compound	symmetry	system	method	volume [Å³ per atom]	measured
Al2Se5	C2/m	-	r²SCAN+D3(BJ)	25	-
HgSbP	P3m1, trigonal	-	r²SCAN+D3(BJ)	29	-
AuAgCs2Te2	P-6m2, hexagonal	-	r²SCAN50	36	-
Al2Ga3InSb6	Cm, monoclinic	-	HISS+SOC	30	-
Fe2Sr2OS2Cl2	I4/mmm, tetragonal	+2% uniaxial strain parallel to [001]	MACE-MPA-0 (machine-learned potential)	21	-
B19 PtV	-	-	GGA-PBEsol	14	PtV (P4/mmm): volume 14.08 Å³/atom (diffraction)
alpha-tin	Fd-3m, cubic	-	PET-MAD-S 1.6 (machine-learned potential)	36	volume 34.19 Å³/atom (diffraction)
L10 PdPt	-	-	OFR2	15	-
α-AgGaO2	R-3m	-	r²SCAN+D4	12	AgGaO2 (Pna21): volume 13.59 Å³/atom (293 K, diffraction)
NbW2Ta3	Cmm2, orthorhombic	-	MACE-MPA-0 (machine-learned potential)	18	-
Al4Ag	R-3m, rhombohedral	-	EAM (force field)	17	-
InZn2Ti3	P4/mmm, tetragonal	-	HSE06 hybrid DFT	17	-
Ru2CaSrP2	Imma, orthorhombic	-	r2SCAN meta-GGA	23	-
half-Heusler TiPtGe	F-43m	-1.5% biaxial strain in the (110) plane	r2SCAN meta-GGA	17	-
GaAlZn3CdAg2S8	P1, triclinic	-	SevenNet-l3i5 (machine-learned potential)	22	-
LuCaNaF6	P3, trigonal	-	r2SCAN meta-GGA	12	-
TiRbKF4Cl2	Cm, monoclinic	-	DFT-LDA	18	-
Al6AsP3Sb2	P1, triclinic	-	r2SCAN meta-GGA	24	-
MnCuYGe2	I-4m2, tetragonal	-	HISS	18	-
Ga4AlAs5	I-4	-	r2SCAN meta-GGA	23	-
SnW2S3Se3	Cm, monoclinic	biaxially strained by +1.6% in the (001) plane	HSE06+D3(BJ)	20	-
RbMg4P2Bi	R-3m	-	GGA-PBEsol	27	-
AlGa2NAs2	I-4m2, tetragonal	at 2.5 gigapascals	PET-OMat-S (machine-learned potential)	19	-
Mo2WTaN4	Amm2, orthorhombic	-	r2SCAN meta-GGA	10	-
Mg2TiPb	C2/m	-	DFT-LDA	20	-
MgCd6S7	R3m, rhombohedral	-	GGA-PBEsol	24	-
In2Ga4PSb5	P3m1, trigonal	biaxially strained by +1.2% in the (11-20) plane	r2SCAN meta-GGA	30	-
ScAlF6	Fm-3m	-	SOGGA11	15	-
WRu3Al2	P4/mmm	-2% biaxial strain in the (100) plane	r2SCAN meta-GGA	14	-
CuLaMgP2	P3m1, trigonal	biaxially strained by -2.4% in the (11-20) plane	PBEsol+D3(BJ)	19	-
PtIrSi2	Pmc2_1, orthorhombic	-	r²SCAN+rVV10	15	-
BiLaRb2Se4	P2/m, monoclinic	-	r²SCAN+D3(BJ)-ATM	33	-